- LiInO2 (space group R-3m): r2SCAN theoretical least direct gap 3.19 eV
- Rb2AgNbSe4 (space group Fddd): r2SCAN+rVV10 volume 31.6 Å³/atom; vs experiment: volume 32.20 Å³/atom (diffraction)
- LaSbOSe$_{2}$ (space group P2/c): r2SCAN volume 25.4 Å³/atom
- Cu$_{4}$O$_{3}$ (space group I4$_{1}$/amd): r2SCAN energy of formation -0.65 eV/atom